## full-Heusler Ir2MnAl
r2SCAN meta-GGA results
spin polarization P of the electric current (P < 0 for minority spin): 0.0 %
smallest principal plasma frequency: 4.56 eV
ωp (maximum over directions): 4.56 eV
resistivity–mean free path product: 12.5 10⁻¹⁶ Ω m²
ρλ along the best axis: 12.5 10⁻¹⁶ Ω m²
resistivity scaling figure of merit ρ0 × λ (worst axis): 12.5 10⁻¹⁶ Ω m²

## Cr2SeS2 (space group Immm)
r2SCAN+rVV10 results
theoretical density: 4.38 g/cc
cohesive energy per atom: 4.16 eV/atom

## Cs3PO2S2 (space group Pnma)
r2SCAN meta-GGA results
formation enthalpy: -1.79 eV/atom

## orthorhombic CaBeSi2 (space group Cmcm, No. 63)
vdW-DF-cx results
computed E_gap: 0.00 eV

## tetragonal Hf2Cu (space group I4/mcm, No. 140)
r2SCAN with the coupling to phonons results
electronic heat capacity coefficient γel (r2SCAN functional): 19.27 mJ/(mol K²)

## monoclinic CaAuCl3 (space group P2/m, No. 10)
r2SCAN+rVV10 results
theoretical density: 3.99 g/cc
decomposition energy ΔEd (compound minus competing phases): 119 meV/atom
cohesive energy per atom: 3.68 eV/atom

## tetragonal ZnBeCl4 (space group I-4, No. 82)
r2SCAN meta-GGA results
theoretical density: 2.56 g/cc
decomposition energy ΔEd (compound minus competing phases): 1 meV/atom
cohesive energy per atom: 3.26 eV/atom

## monoclinic SnO (space group P21/c, No. 14)
r2SCAN+rVV10 results
V/N: 19.2 Å³ per atom
observed: SnO (P4/nmm): volume 18.13 Å³/atom (296 K, diffraction)

## hexagonal Ni3Sb (space group P63/mmc, No. 194)
DFT (PBEsol) results
resistivity ρ at 300 K: 17.2 μΩ cm

## monoclinic ordered Rb0.5K0.5Br3 (space group P2/m, No. 10)
r2SCAN meta-GGA results
V/N: 37.1 Å³ per atom

## hexagonal KNi3In5 (space group P6/mmm, No. 191)
r2SCAN meta-GGA results
formation enthalpy: -0.20 eV/atom

## hexagonal TiAuAl (space group P63/mmc, No. 194)
r2SCAN meta-GGA results
net magnetic moment μ: 0.00 Bohr magnetons per atom

## rhombohedral Nb9Pd (space group R-3m, No. 166), wavelength: 633, thickness: 10
r2SCAN, for the best-conducting or the mean polarisation results
remark: above a zero of ε1 at 4.12 eV that is too damped to count
energy of the first plasmon for the polarisation of highest conductivity or averaged over polarisations: 11.20 eV

## cubic LiMgPdSi (space group F-43m, No. 216)
anisotropic Eliashberg theory in r2SCAN results
Tc (anisotropic Eliashberg, r2SCAN): 0.6 K

## Ba[BO(OH)2]2 (space group C2/m)
HSE06 hybrid DFT results
computed E_gap: 6.74 eV

## ZrTi2Hg (space group P42/mmc), wavelength: 633, thickness: 10
DFT (PBEsol) results
CIELAB b*: 4
chroma √(a*² + b*²): 4
solar absorptance αs (flat surface): 34 %
visible light transmittance of a film 10 nm thick: 23 %
width of the energy window where the principal components of Re ε differ in sign: 0.00 eV
reflectance difference between polarizations at 633 nm: 0 points

## trigonal ZrRh3Ga2 (space group P-3m1, No. 164)
r2SCAN meta-GGA results
theoretical density: 10.01 g/cc
decomposition energy ΔEd (compound minus competing phases): 35 meV/atom
DOS at the Fermi level: 0.44 per eV per atom

## delafossite CuRhO2, temperature: 300
r2SCAN meta-GGA results
fractional four-phonon contribution to the inverse lifetime of heat-carrying phonons at room temperature from Boltzmann transport theory at the r2SCAN level: 22 %
MFP below which phonons contribute 50% of κ_lat at room temperature (r²SCAN, BTE): 89.1 nm

## cubic NaBa (space group Pm-3m, No. 221)
isotropic Eliashberg theory in PBEsol results
superconducting transition temperature from isotropic Eliashberg theory: 0.0 K

## NaPF6 (space group R-3)
r2SCAN meta-GGA results
formation enthalpy: -2.96 eV/atom

## AcOBr (space group P4/nmm)
DFT (PBEsol) results
net magnetic moment μ: 0.00 Bohr magnetons per atom

## tetragonal LuNiP (space group I41md, No. 109)
r2SCAN, from the optical spectrum results
free-carrier plasma energy: 4.04 eV

## CuInTe2 (space group I-42d), temperature: 300
self-consistent phonons (a learned potential corrected by r2SCAN, on DFT's structure as the potential relaxed it when warm) results
lowest static phonon frequency in the supercell at room temperature (SCPH, r2SCAN-corrected potential): 26 cm⁻¹
lowest static phonon frequency among unit-cell-doubling modes at room temperature from SCPH using an r²SCAN-corrected interatomic potential: 36 cm⁻¹
lowest static optical phonon frequency at Γ (SCPH, r²SCAN-corrected potential, 300 K): 49 cm⁻¹
lowest optical phonon frequency at q = 0 in the static limit, if the mode is polar, at room temperature from SCPH with a machine-learned potential corrected to r2SCAN: 49 cm⁻¹
σ^A (300 K, SCPH, r²SCAN-corrected ML potential): 0.27
SCPH atomic volume at room temperature using an r2SCAN-corrected potential: 30.60 Å³ per atom
observed: volume 29.33 Å³/atom (diffraction)

## AgTeS (space group P2/m)
r2SCAN meta-GGA results
net magnetic moment μ: 0.00 Bohr magnetons per atom